Formula & Symmetry & System & Method & Volume [Å³ per atom] & lab value \\
\hline
Ru & Im$\bar{3}$m & - & revPBE & 14.4 & Ru (P63/mmc): volume = 13.57 Å³/atom (diffraction) \\
ordered Sn$_{0.2}$Si$_{0.8}$ & R3m & -1.2% biaxial strain in the (0001) plane & GFN1-xTB (tight binding) & 23.3 & - \\
BiFeO3 & R3m & at 16 GPa & PET-OMat-S (machine-learned potential) & 10.9 & BiFeO3 (R3c) at ambient pressure: volume = 12.47 Å³/atom (295 K, diffraction) \\
wurtzite Si$_{0.5}$Ge$_{0.5}$ & P6$_{3}$mc & +2% biaxial strain in the (0001) plane & GGA-PBEsol & 21.9 & - \\
Cr3InN & Pm-3m & - & LDA & 11.3 & - \\
Sr$_{5}$Si$_{3}$ & I4/mcm & +1% biaxial strain in the (001) plane & PET-OMat-S (machine-learned potential) & 32.9 & unstrained Sr5Si3 (I4/mcm): volume = 32.17 Å³/atom (298 K, diffraction) \\
NbRuO4 & P21/c & at 4 GPa & PET-OMat-S (machine-learned potential) & 10.3 & - \\
Pt$_{3}$Pd$_{2}$ & R$\bar{3}$m & - & EAM (force field) & 14.8 & - \\
NaLaBi & I4/mmm & - & MACE-MPA-0 (machine-learned potential) & 36.0 & - \\
Al2NP & P-4m2 & - & GGA-PBEsol & 15.0 & - \\
Ge$_{3}$Sn$_{2}$SiN$_{8}$ & Pm & +3% uniaxial strain along [100] & GGA-PBEsol & 13.5 & - \\
In$_{3}$Ag & I4/mmm & +1% biaxial strain in the (001) plane & GGA-PBEsol & 22.6 & - \\
WSSe & P$\bar{6}$m2 & +4.5% biaxial strain in the (0001) plane & GFN1-xTB (tight binding) & 19.3 & - \\
PtTaTe$_{4}$ & P2/m & - & PBE+D3(BJ) & 26.0 & - \\
PdCoSi$_{2}$ & P2$_{1}$ & +3% uniaxial strain along [010] & GGA-PBEsol & 12.3 & - \\
LuAlNb2O8 & Cm & - & MACE-MPA-0 (machine-learned potential) & 13.8 & - \\